At the LDA level, trigonal Sc2Ge2SeS4 (space group No. 156) (remark: doubtful: it includes the strain energy of another functional's geometry) shows an E_f of -1.18 eV/atom.

At the HSEsol level, rhombohedral ScBiAl2O6 (space group No. 146) (remark: doubtful: it includes the strain energy of another functional's geometry) shows a mixing energy relative to BiAlO3 and ScAlO3 in the R3c structure of 43.86 meV per atom.

According to PBEsol, tetragonal Ce2BiO2 (space group No. 139) has a lattice parameter along the a axis of 3.974 angstrom, a c-axis lattice parameter of 12.77 angstrom, a D_calc of 8.584 g/cm³, a nearest-neighbor distance averaged over all atoms of 2.542 angstrom and a shortest interatomic distance of 2.315 angstrom. When Ce2BiO2 (I4/mmm) is measured, a = 4.034 Å (powder).

At the PBEsol level, L10 CuNi (remark: doubtful) shows a D(E) averaged from about 0.4 eV below to about 0.4 eV above EF of 1.122 states/eV per atom.

At the PBE level, a neutral Li-site vacancy (V_Li) in hexagonal LiPd (space group No. 187) (calculated in a cell of 36 atoms) shows a D(E) averaged from about 0.4 eV below to about 0.4 eV above EF of 0.317 states/eV per atom.

According to SevenNet-l3i5 (machine-learned potential), Cr substituting for W (site 1 of 2) in TaW2ReSe8 (space group Pmm2) (1 in 4) (remark: doubtful: it includes the strain energy of another functional's geometry) has a substitution energy of 0.50 eV.

At the PBE level, ZnS (space group R3m) shows a cell volume per atom of 20.3 Å³/atom. In experiments on ZnS (10-layer polytype, P63mc), the volume is 19.76 Å³/atom (diffraction).

At the PBE level, substitutional Au on the Ir site (Au_Ir) in cubic diiridium phosphide (space group No. 225) (1 out of 16) shows a lattice parameter along the a axis of 5.609 angstrom, a mean distance between the dopant and its 4 nearest neighbours of 2.532 angstrom and a lattice volume change on a per-atom basis of 1.022 %.

At the r²SCAN level, the (11-20) surface of GeSi2 (space group P3m1) (7.8 Å film, hydrogen-capped) shows a surface energy referenced to the bulk and molecular H2 of 0.189 J/m².

According to LDA, a sheet of BiSbTe3 has an electron affinity χ of 4.53 eV.

At the SevenNet-l3i5 (machine-learned potential) level, an orthorhombic Ta2NbSi6(001) slab (space group No. 21) (thickness t = 19.7 Å) shows a surface formation energy of 1.74 J/m².

At the PBE level, the (110) surface of BN (space group F-43m) (6.4 Å film) shows an ionization energy of 6.52 eV.

At the revPBE+D3(BJ) level, the (11-20) surface of InGaN2 (space group P3m1) (6.7 Å film) shows a calculated band gap Eg of 0.97 eV. When In0.5Ga0.5N (alloy, wurtzite, P63mc) is measured, the band gap is 1.75 eV (film, 295 K, optical absorption).

At the PBE level, an orthorhombic HfZrWN3(010) slab (space group No. 44) (thickness t = 4.5 Å) shows a surface formation energy of 1.12 J/m².

According to PBEsol, a bronze-phase titania(001) slab (thickness t = 6.3 Å) (remark: doubtful: it includes the strain energy of another functional's geometry) has a surface formation energy of 0.61 J/m². When TiO2 (rutile, P42/mnm) is measured, the mean surface energy is 2.2 J/m² (anhydrous surface).

According to RPBE, a monoclinic Zr2CoP(010) slab (space group No. 11) (thickness t = 5.5 Å) has a D(E) averaged from about 0.2 eV below to about 0.2 eV above EF of 0.995 states/eV per atom.

At the PBE level, a rutile vanadium dioxide(001) slab (thickness t = 5.6 Å) (remark: doubtful: it includes the strain energy of another functional's geometry) shows a surface formation energy of 0.95 J/m².

According to PBEsol, a tetragonal Zr4CAs4(100) slab (space group No. 139) (thickness t = 4.6 Å) has an ionization energy of 4.35 eV.

According to r²SCAN, trigonal SrGa2H2 (space group No. 164) has a D(E) averaged from about 0.4 eV below to about 0.4 eV above EF of 0.041 states/eV per atom.

According to vdW-DF-C09, an indium(III) antimonide(110) slab (thickness t = 9.2 Å) has an electron affinity χ of 3.77 eV. As measured, the (110) surface of InSb (F-43m) has an electron affinity of 4.59 eV (single crystal, (110) face, photoelectric threshold minus gap).

At the HSE06@PBE level, a cubic potassium fluoride(001) slab (space group No. 225) (thickness t = 13.6 Å) shows an electron affinity χ of 0.67 eV.

According to PET-OMat-S (machine-learned potential), orthorhombic indium(III) phosphide (space group No. 36) has a cell volume per atom of 26.4 Å³/atom. Experiment gives InP (F-43m) a volume of 25.27 Å³/atom (diffraction).

At the PET-MAD-S 1.6 (machine-learned potential) level, orthorhombic PdSeS (space group No. 29) (remark: doubtful: it relaxed to a cell whose proportions differ from the given one's by over 8%) shows a cell volume per atom of 21.6 Å³/atom.

According to PBEsol, a film with its surfaces parallel to the (100) planes of iron diarsenide (thickness ~10 Å, Sb replacing the outermost As atoms) has a net spin moment of 0.17 μB/atom.